Task: estimate the PBE0 result for a neutral Vac_O center (next to 1 Ge and 2 Sn) in SnGeO4 (P21/c) (24-atom cell).
Answer: theoretical widest DOS gap near the Fermi level EF 2.304 eV and theoretical HOMO-LUMO gap 2.304 eV

Task: estimate the HSE06 result for Zn2PI (R3m).
Answer: theoretical widest DOS gap near the Fermi level EF 1.746 eV and theoretical HOMO-LUMO gap 1.746 eV

In experiments on Sb2SeTe2 (alloy, R-3m), the band gap is 0.42 eV (98 K, FTIR).
Task: estimate the PBE+D3 result for Sb2SeTe2 (R3m).
Answer: theoretical widest DOS gap near the Fermi level EF 0.207 eV and theoretical HOMO-LUMO gap 0.207 eV

Task: estimate the HSE06+D3(BJ) result for a neutral Vac_H center in Mg2H2O3 (P-3m1) (28-atom cell).
Answer: theoretical widest DOS gap near the Fermi level EF 3.969 eV, theoretical HOMO-LUMO gap 1.934 eV, net spin magnetisation per cell 1 Bohr magnetons and maximum atom-resolved spin moment 0.676 Bohr magnetons

Task: estimate the mBJ result for In4AsP3 (P-43m).
Answer: theoretical widest DOS gap near the Fermi level EF 1.276 eV and theoretical HOMO-LUMO gap 1.276 eV

As measured, Mg2Ge (Fm-3m) has a band gap of 0.54 eV (antifluorite, 298 K, indirect).
Task: estimate the B3LYP result for antifluorite Mg2Ge.
Answer: theoretical widest DOS gap near the Fermi level EF 1.279 eV and theoretical HOMO-LUMO gap 1.279 eV

Task: estimate the LDA result for a neutral Vac_Ge center in Ge3N4 (I-43d) (28-atom cell).
Answer: theoretical widest DOS gap near the Fermi level EF 1.288 eV and theoretical HOMO-LUMO gap 0.000 eV

Task: estimate the PBE result for Cu2InAlO4 (P-3m1).
Answer: theoretical widest DOS gap near the Fermi level EF 0.733 eV and theoretical HOMO-LUMO gap 0.733 eV

Experimentally, Ga0.25Al0.75As (alloy, F-43m) has a band gap of 2.0 eV (300 K, indirect, Schottky barrier photoresponse).
Task: estimate the PBE result for GaAl3As4 (Pm).
Answer: theoretical widest DOS gap near the Fermi level EF 1.048 eV and theoretical HOMO-LUMO gap 1.048 eV

Q: What does PBE give for a Ge_P center (site 2 of 2) in Al2AsP (P3m1) (1 in 8)?
A: The theoretical widest DOS gap near the Fermi level EF is 1.422 eV and the theoretical HOMO-LUMO gap is 0.000 eV.

Measurements on undoped PbS (Fm-3m) find a band gap of 0.41 eV (direct).
Q: What does r2SCAN give for a neutral Vac_Pb center in galena (PbS) (32-atom cell)?
A: The theoretical widest DOS gap near the Fermi level EF is 0.667 eV and the theoretical HOMO-LUMO gap is 0.000 eV.

Q: What does PBE+D3 give for Zn4GeSiO8 (I-4)?
A: The theoretical widest DOS gap near the Fermi level EF is 2.315 eV and the theoretical HOMO-LUMO gap is 2.315 eV.

Task: estimate the r²SCAN+D3(BJ) result for Cs3RbF4 (Pm-3m).
Answer: theoretical widest DOS gap near the Fermi level EF 6.057 eV and theoretical HOMO-LUMO gap 6.057 eV

Q: What does r2SCAN give for a Ge_Al center (site 1 of 3) in Al3NPAs (Imm2) (1 in 15)?
A: The theoretical widest DOS gap near the Fermi level EF is 0.432 eV and the theoretical HOMO-LUMO gap is 0.000 eV.

Task: estimate the HSE06@PBE result for an Al_Ga center (site 3 of 6) in Ga6P5As (Pm) (1 in 12) (remark: doubtful).
Answer: theoretical widest DOS gap near the Fermi level EF 2.127 eV

Task: estimate the PBEsol result for a neutral K_i center in K4NaCl5 (I4/m) (30-atom cell).
Answer: theoretical widest DOS gap near the Fermi level EF 4.989 eV and theoretical HOMO-LUMO gap 0.000 eV

Q: What does HSE06@PBE give for ZnAl2O4 spinel (Fd-3m)?
A: The theoretical widest DOS gap near the Fermi level EF is 5.997 eV and the theoretical HOMO-LUMO gap is 5.997 eV.

Task: estimate the HSEsol result for Al2TeSe (P63mc).
Answer: theoretical widest DOS gap near the Fermi level EF 1.535 eV and theoretical HOMO-LUMO gap 1.535 eV

Task: estimate the LDA result for MgCdSnSiO6 (R3).
Answer: theoretical widest DOS gap near the Fermi level EF 2.409 eV and theoretical HOMO-LUMO gap 2.409 eV

Task: estimate the HSE06@PBE result for a neutral Ge_Sn center in Sn2SiGeO8 (Immm) (24-atom cell).
Answer: theoretical widest DOS gap near the Fermi level EF 3.057 eV and theoretical HOMO-LUMO gap 3.057 eV

Q: What does WC give for a N_O center (1-fold site) in CdSeO3 (Pnma) (8.33% N)?
A: The theoretical widest DOS gap near the Fermi level EF is 2.144 eV and the theoretical HOMO-LUMO gap is 0.564 eV.

Experimentally, undoped KBe2BO3F2 (R32) has an optical gap of 8.45 eV (UV absorption edge).
Task: estimate the PBE result for a neutral Be vacancy in KBBF (KBe2BO3F2) (R32) (36-atom cell).
Answer: theoretical widest DOS gap near the Fermi level EF 5.572 eV and theoretical HOMO-LUMO gap 0.025 eV

Q: What does HSE06@PBE give for a neutral Si_Ge center (site 2 of 2) in GeSi2N4 (Pm) (28-atom cell)?
A: The theoretical widest DOS gap near the Fermi level EF is 4.995 eV and the theoretical HOMO-LUMO gap is 4.995 eV.

Q: What does HSEsol give for Ni substituting for Li (site 3 of 3) in Li7TaO6 (R3) (7.14% Ni) (remark: doubtful)?
A: The theoretical widest DOS gap near the Fermi level EF is 3.440 eV.

Q: What does PBEsol give for a P_C center (site 8 of 8) in TiSiC2 (P3m1) (1 in 24)?
A: The theoretical widest DOS gap near the Fermi level EF is 0.309 eV and the theoretical HOMO-LUMO gap is 0.000 eV.

Task: estimate the AM05 result for N substituting for S (site 3 of 3) in Cd4S3Se (P3m1) (1 in 12) (remark: doubtful).
Answer: theoretical widest DOS gap near the Fermi level EF 0.961 eV

When GaAl2N3 (alloy, P63mc) is measured, the band gap is 4.87 eV (film, optical transmittance and reflectance).
Q: What does LDA give for GaAl2N3 (Cm)?
A: The theoretical widest DOS gap near the Fermi level EF is 3.330 eV and the theoretical HOMO-LUMO gap is 3.330 eV.

Q: What does HSE06 give for a neutral Vac_Se center (site 2 of 3) in Mg4TeSe3 (R3m) (under -3% of biaxial strain in the (0001) plane (on the ordered crystal's own axes), 32-atom cell)?
A: The theoretical widest DOS gap near the Fermi level EF is 1.907 eV and the theoretical HOMO-LUMO gap is 1.907 eV.

Task: estimate the PBE0@PBE result for a neutral Vac_I center in PbFCl-type BaFI (24-atom cell).
Answer: theoretical widest DOS gap near the Fermi level EF 3.716 eV, theoretical HOMO-LUMO gap 1.456 eV, net spin magnetisation per cell 1 Bohr magnetons and maximum atom-resolved spin moment 0.014 Bohr magnetons

Task: estimate the HSE06 result for ScTaO4 (C2/c).
Answer: theoretical widest DOS gap near the Fermi level EF 5.392 eV and theoretical HOMO-LUMO gap 5.392 eV

Q: What does r²SCAN+rVV10 give for a neutral Vac_N center (next to 4 Sc and 2 Y) in Y3Sc4InN8 (Pmmm) (32-atom cell)?
A: The theoretical widest DOS gap near the Fermi level EF is 0.361 eV and the theoretical HOMO-LUMO gap is 0.000 eV.

Q: What does PBE give for ZnAl6SiN8 (Pm)?
A: The theoretical widest DOS gap near the Fermi level EF is 3.374 eV and the theoretical HOMO-LUMO gap is 3.374 eV.